NaNO2 (Imm2) by AM05 => cell length a 3.668 angstrom, cell length b 5.459 angstrom, lattice parameter c 5.601 angstrom [expt.: a = 3.518, b = 5.382, c = 5.535 Å (120 K, on the paper's own axes)]
Nb2CAs MAX phase (P6_3/mmc) by B3LYP => cell length a 3.369 angstrom, lattice parameter c 11.930 angstrom [expt.: a = 3.324 Å (powder, X-ray diffraction)]
KTP-type KTiO5As by r2SCANh => cell length a 13.107 angstrom, cell length b 6.568 angstrom, lattice parameter c 10.753 angstrom [expt.: a = 13.138, b = 6.582, c = 10.787 Å (diffraction, on the paper's own axes)]
orthorhombic BiSeI (Pnma) by B3LYP (remark: it relaxed far from the starting structure) => cell length a 9.640 angstrom, cell length b 4.368 angstrom, lattice parameter c 13.256 angstrom [expt.: a = 8.697, b = 4.221, c = 10.574 Å (293 K, diffraction, on the paper's own axes)]
zero-dimensional perovskite PbCs4Br6 by PBE0 => cell length a 13.965 angstrom, lattice parameter c 17.472 angstrom [expt.: a = 13.73, c = 17.32 Å (trigonal, hexagonal setting, powder X-ray diffraction)]
LaTe3 (Cmcm) by r2SCAN => cell length a 4.451 angstrom, cell length b 27.229 angstrom, lattice parameter c 4.405 angstrom [expt.: a = 4.405, c = 4.42 Å (on the paper's own axes)]
L10 PtMn by PBE+D3 => cell length a 2.773 angstrom, lattice parameter c 3.684 angstrom [expt.: a = 2.83, c = 3.665 Å (L1_0, primitive tetragonal cell)]
C15 Pt2Pr by HSE06 => cell length a 7.771 angstrom [expt.: a = 7.709 Å]
orthorhombic SnGaKSe4 (I222) by BLYP => cell length a 6.684 angstrom, cell length b 8.938 angstrom, lattice parameter c 8.814 angstrom
orthorhombic perovskite ScSmO3 by r2SCAN => cell length a 5.774 angstrom, cell length b 7.966 angstrom, lattice parameter c 5.513 angstrom [expt.: a = 5.762, b = 7.967, c = 5.534 Å (diffraction, on the paper's own axes)]
perovskite TiYO3 (Pnma) by HSEsol => cell length a 5.671 angstrom, cell length b 7.511 angstrom, lattice parameter c 5.267 angstrom [expt.: a = 5.679 Å (293 K, diffraction, on the paper's own axes)]
orthorhombic CuCs2Cl4 (Pnma) by vdW-DF2 => cell length a 9.973 angstrom, cell length b 7.732 angstrom, lattice parameter c 12.596 angstrom [expt.: a = 9.65, b = 7.48, c = 12.35 Å (orthorhombic, 0.3 K, Pnma setting, quoted from earlier diffraction work, on the paper's own axes)]
cubic Laves phase V2Hf by PBEsol => cell length a 7.220 angstrom [expt.: a = 7.4 Å (C15 Laves, 298 K)]
cementite (Fe3C) (Pnma) by r2SCAN+D4 => cell length a 5.159 angstrom, cell length b 6.526 angstrom, lattice parameter c 4.531 angstrom [expt.: a = 5.085, b = 6.737, c = 4.514 Å (40 K, diffraction, on the paper's own axes)]
chalcopyrite CdSiP2 by r2SCAN => cell length a 5.692 angstrom, lattice parameter c 10.479 angstrom [expt.: a = 5.678, c = 10.423 Å (tetragonal)]
B2 AlPd (Pm-3m) by vdW-DF-cx => cell length a 3.050 angstrom [expt.: a = 3.036 Å (β)]
orthorhombic Cu2CsI3 (Cmcm) by RPBE => cell length a 10.517 angstrom, cell length b 14.628 angstrom, lattice parameter c 6.691 angstrom [expt.: a = 10.505, b = 13.147, c = 6.072 Å (diffraction, on the paper's own axes)]
rhombohedral AgAsSe2 (R-3m) by revTPSS => cell length a 3.880 angstrom, lattice parameter c 19.348 angstrom [expt.: a = 3.915, c = 20.376 Å (diffraction)]
Ni31Si12 (P321) by revTPSS => cell length a 6.581 angstrom, lattice parameter c 12.082 angstrom [expt.: a = 6.671, c = 12.288 Å (hexagonal, X-ray diffraction)]
Rb2Zn3(SeO3)4 (P21/c) by LDA => cell length a 14.083 angstrom, cell length b 6.644 angstrom, lattice parameter c 14.469 angstrom, interaxial angle β 93.68 deg
orthorhombic CdCeCsSe3 (Cmcm) by vdW-DF-cx => cell length a 4.362 angstrom, cell length b 15.678 angstrom, lattice parameter c 11.278 angstrom [expt.: a = 4.388, b = 15.758, c = 11.424 Å (153 K, diffraction, on the paper's own axes)]
BaEr2CuO5 (Pnma) by r2SCAN+D3 => cell length a 12.022 angstrom, cell length b 5.599 angstrom, lattice parameter c 7.041 angstrom [expt.: a = 12.12, b = 5.613, c = 7.093 Å (diffraction, on the paper's own axes)]
cubic Sn7Ru3 (Im-3m) by HSE06+D3 => cell length a 9.212 angstrom [expt.: a = 9.351 Å (Ir3Sn7 type (D8f))]
orthorhombic GaPd2 (Pnma) by HSEsol => cell length a 5.496 angstrom, cell length b 4.019 angstrom, lattice parameter c 7.707 angstrom [expt.: a = 5.483, b = 4.056, c = 7.786 Å (295 K, diffraction, on the paper's own axes)]